Computed values

The point defect Te<sub>Sb</sub> in orthorhombic GaAlAsSb [Pmm2] (-3% biaxial strain in the (001) plane ({001} in the parent tetragonal cell), 1/8 doping) was studied in DFT-PBE, where its theoretical gap between filled and empty levels equals 0.000 eV.
trigonal Co<sub>2</sub>TaNb<sub>5</sub>S<sub>12</sub> [P321] was studied in DFT-PBE (remark: doubtful: it includes the strain energy of another functional's geometry), where its formation energy equals -1.00 eV per atom.
Within DFT (LDA), the (100) surface of monoclinic CoGe [C2/m] (16.9 Å film) is found to have a density of states within about 0.2 eV of the Fermi level of 0.645 states/eV per atom.
monoclinic Al<sub>3</sub>Ga<sub>3</sub>P<sub>2</sub>As<sub>3</sub>Sb [Cm] was studied in GFN1-xTB (tight binding), where its bulk modulus equals 64 GPa.
The (11-20) facet of rhombohedral AgBiPI [R3m] (film thickness 4.1 Å) was studied in DFT-HSE06, where its ionization energy equals 4.95 eV.
Within PET-OMat-S (machine-learned potential), the (001) facet of ε-FeSi-type nickel monosilicide (film thickness 11.3 Å) is found to have a surface energy of 0.83 J/m².
Within HSEsol, In3Al2GaP3As3 [Cm] (remark: doubtful: it includes the strain energy of another functional's geometry) is found to have an energy of mixing from InAlPAs and InGaPAs in the R3m structure of 0.126 meV/atom.
The point defect C<sub>N</sub> (next to 6 Ta) in orthorhombic TaWN<sub>2</sub> [Pmm2] (1-in-12 replacement) was studied in DFT-r2SCAN, where its lattice constant a equals 2.876 Å, its lattice constant b equals 8.710 Å, its lattice constant c equals 5.030 Å, its mean distance from the doped site to its 6 nearest neighbours equals 2.218 Å and its change in volume per atom equals 0.341 %.
Within DFT-PBE, 3R-silver nickelate is found to have a density of states within about 0.4 eV of the Fermi level of 0.482 states/eV per atom, a spin polarisation near the Fermi level of 71.00 % and a largest spin moment on one atom of 0.736 μB. When AgNiO2 (2H hexagonal, charge-ordered sqrt3 x sqrt3 cell, P6322) is measured, the ordered moment is 1.522 μB (for Ni, 4 K, neutron powder diffraction).
The (10-10) facet of trigonal TaMoN<sub>2</sub> [P-3m1] (film thickness 5.0 Å) was studied in DFT-PBEsol, where its mean distance to the nearest neighbour equals 2.105 Å, its distance between the film's outermost nuclei equals 3.747 Å and its shortest distance between two atoms equals 2.095 Å.
Within DFT-PBE, the neutral point defect V<sub>W</sub> in hexagonal WMoN<sub>2</sub> [P-6m2] (supercell size: 36 atoms, reference: pure elements) (remark: doubtful: it includes the strain energy of another functional's geometry) is found to have a formation energy of -1.87 eV.
Within BLYP, the (11-20) surface of InGaTe2 [R-3m] (6.4 Å film) is found to have a theoretical band gap of 0.00 eV.